Calculated properties

intermetallic ZrAu7 (Fm-3m, cubic) / PBEsol / min. optical phonon freq. at Γ (imag. as negative) 41.52 1/cm
ordered Hf0.5Ti2.5Sn2 (P4/m, tetragonal), -0.75% (001) biaxial strain / r2SCAN / out-of-plane strain normal to (001) 0.925 %
ordered Pb3Ge1.5Si2.5 (R3m, rhombohedral) / mBEEF / mean density of states in a window of roughly ±0.4 eV centred on EF 0.199 states/eV per atom
GaInPAs (Pmm2, orthorhombic) / r2SCAN+D3(BJ) / calculated bandgap 0.71 eV
intermetallic TaV7 (I4/mmm, tetragonal), sheared by +4.5% between the [001] and [100] axes / r2SCAN / mean density of states in a window of roughly ±0.2 eV centred on EF 1.669 states/eV per atom / shearing stress 0.606 GPa
Co2Pt5Ge3Si5 (R3m) / PBEsol / enthalpy of formation -0.16 eV/atom
ScTaO4 (scandium tantalum oxide) (Cmmm, orthorhombic) / SevenNet-0 (machine-learned potential) / enthalpy of formation -3.20 eV/atom
MgCd3ZnS3Se2 (Cm), Cm order with 42% unlike pairs / PBEsol (remark: doubtful: it relaxed to a cell whose proportions differ from the given one's by over 8%) / total energy with respect to the Cm configuration with 37% unlike-atom pairs -11.65 meV atom⁻¹
Cu3SbTe4 (I-42m, tetragonal) / SOGGA / calculated bandgap 0.00 eV
ZnSb2 (zinc antimonide) (P-3m1, trigonal) / r2SCAN / mean density of states in a window of roughly ±0.2 eV centred on EF 0.408 states/eV per atom / Fermi velocity averaged over the Fermi surface 8.984 10⁵ m/s
intermetallic CrPt5 (P4/mmm, tetragonal), +1% (001) biaxial strain / PBEsol+DMFT / calculated bandgap 0.00 eV
TlCoF6 (R-3) / LDA (remark: doubtful: the average over energy may be far from the value at the Fermi level itself, and can even change the other way) / mean density of states in a window of roughly ±0.2 eV centred on EF 0.863 states/eV per atom
WV2S2Se4 (P3m1, trigonal) / HSE06+D3(BJ) / total magnetic moment per atom 0.22 μB per atom
Sc4HfCd5 (P4/mmm) / TM / enthalpy of formation -0.22 eV/atom
AgRhSe2 (silver rhodium selenide) (R-3m, rhombohedral), at the lattice parameters of NaRhSe2 / HSE06 / calculated minimum direct band gap 1.275 eV
ZrS3 (Cmcm) / HSE06+D3 / calculated minimum direct band gap 1.874 eV / hole eff. mass (directional harmonic avg.) 0.859 m_e [observed: ZrS3 (P21/m): hole mass 0.87 m_e (along b, nano-ARPES); ZrS3 (ZrSe3 type, P21/m): smallest direct gap 2.57 eV (single crystal, E perpendicular to b, optical absorption)]
intermetallic Y2AuPd3 (P4mm, tetragonal), under uniaxial strain of +1.5% in the [100] direction, other dimensions fixed / HSE06 / calculated bandgap 0.00 eV
Y3C2 (R-3m) / PBEsol / volume 20.6 A^3/atom
NaScO2 (R-3m) / B3LYP / calculated minimum direct band gap 3.709 eV
Hf2FeSi (hafnium iron silicide) (I-4m2, tetragonal) / MACE-MPA-0 (machine-learned potential) (remark: without LO-TO splitting) / highest-frequency Γ mode without LO–TO splitting 344 1/cm
BaSrZr2O6 (barium strontium zirconium oxide) (Imm2, orthorhombic), +1% uniaxial deformation along [100] / PBEsol / electron effective mass m* 0.66 m_e
FeCo5Al4 (P4/mmm), at 20 GPa / r2SCAN / mean density of states in a window of roughly ±0.2 eV centred on EF 0.250 states/eV per atom / DOS spin polarization near EF 55.01 % / maximum atom-resolved spin moment 2.927 Bohr magnetons
ordered PtGe0.5Sn0.5 (Pmma, orthorhombic) / PBEsol / mean density of states in a window of roughly ±0.4 eV centred on EF 0.399 states/eV per atom / energy relative to the Pmmn ordering 50.78 meV atom⁻¹
Sc3CoAl3Ge2 (scandium cobalt aluminum germanide) (P-62m, hexagonal) / PBEsol / elastic stiffness c33 202.5 GPa / elastic stiffness c44 107.1 GPa / Hill-averaged Poisson ratio 0.191 / longitudinal wave velocity of the polycrystalline aggregate 6.896 km s⁻¹ / polycrystalline transverse sound velocity 4.263 km s⁻¹ / ΘD (elastic) 550.0 K